DFT results

r2SCAN predicts that CaBi₂S₂O₂ in Cm (remark: doubtful: the cell and its end members may not have kept one structure) has an energy of mixing from CaBi2O4 and CaBi2S4 in the C2/m structure of 123.0 meV/atom.
r2SCAN predicts that LiFeCl₆ in P1̄ (on the lattice of LiRuCl6) has a magnetic moment of 0.00 μB/atom.
In experiments on unstrained Mn3N2 (I4/mmm), the ordered moment is 3.4 μB (for Mn, 11 K, neutron powder diffraction). TM predicts that eta-Mn₃N₂ (+1.5% biaxial strain in the (001) plane) has a density of states within about 0.4 eV of the Fermi level of 0.419 states/eV per atom and a largest spin moment on one atom of 3.456 μB.
r2SCAN predicts that Zn₂ZrO₄ in Fd3̄m (remark: doubtful) has a hole mass (harmonic mean over directions) of 1.280 m_e.
r2SCAN gives BaSrAuZn in R3m a theoretical band gap of 0.00 eV.
PET-OMat-S (machine-learned potential) predicts that FeB-type MnB in Pnma (-1% biaxial strain in the (100) plane) has an energy relative to the unstrained cell of 2.497 meV/atom and a mean in-plane stress, positive in tension of -4.719 GPa.
PBEsol gives BaFeO₃ in Pm3̄m (-1.5% biaxial strain in the (001) plane) a density of states within about 0.2 eV of the Fermi level of 0.226 states/eV per atom, a spin polarisation near the Fermi level of -24.66 %, a largest spin moment on one atom of 2.721 μB, an energy relative to the unstrained cell of 5.149 meV/atom and a mean in-plane stress, positive in tension of -4.833 GPa.
PBEsol+SOC gives NbTi₂ in Fd3̄m a density of states within about 0.2 eV of the Fermi level of 1.869 states/eV per atom, a largest spin moment on one atom of 0.507 μB and a largest orbital moment on one atom, in size of 0.007 μB.